Computed values

the Co-Ru compound CoRu (No. 123) was studied in LDA (VWN), where its calculated VBM–CBM gap equals 0.00 eV.
Within PBE0, BAs (No. 194) (remark: doubtful: the run may have ended in a false, metastable or unconverged electronic or spin state) is found to have a calculated VBM–CBM gap of 0.00 eV. In the lab, BAs (cubic, F-43m) shows a band gap of 1.81 eV.
lead ruthenium tin oxide (PbRu2SnO6) (No. 123) was studied in r²SCAN, where its calculated VBM–CBM gap equals 0.00 eV.
Within GGA-PBEsol, ordered W0.75Mo0.25O3 (No. 38) (uniaxial strain ∥ [100]: -3%, transverse dimensions constant) is found to have a calculated VBM–CBM gap of 0.32 eV.
orthorhombic PtGe was studied in MS2, where its calculated VBM–CBM gap equals 0.00 eV. When it is measured, the band gap is 0 eV (a metal, no gap).
Within GGA-PBE, bismuth titanium oxide (BiTiO3) (No. 221) (P = 6 GPa) is found to have a calculated VBM–CBM gap of 0.00 eV.
Within HSE06@PBE, indium gallium aluminum oxide (InGa2AlO6) (No. 146) (under uniaxial strain of -3% in the [0001] direction) is found to have a calculated VBM–CBM gap of 4.42 eV.
Ga8SnGeO16 (No. 2) (-3% biaxial strain in (010), no Poisson relaxation) was studied in GGA-PBEsol, where its calculated VBM–CBM gap equals 2.71 eV.
w-BN (No. 186) was studied in B3PW91, where its calculated VBM–CBM gap equals 7.03 eV. As measured, BN (hexagonal, P63/mmc) has a band gap of 6.0 eV (direct).
CuSbTe2 (No. 160) (P = 4 GPa) was studied in LDA, where its calculated VBM–CBM gap equals 0.00 eV.
Within HSE06+D3(BJ), hafnium zirconium titanium oxide (HfZrTi2O8) (No. 6) (uniaxial strain ∥ [010]: +1.5%, transverse dimensions constant) is found to have a calculated VBM–CBM gap of 4.22 eV.
potassium lanthanum titanium oxide (KLaTi2O6) (No. 38) (ε_biax = -0.5% in the (001) plane) was studied in HSE06, where its calculated VBM–CBM gap equals 3.37 eV.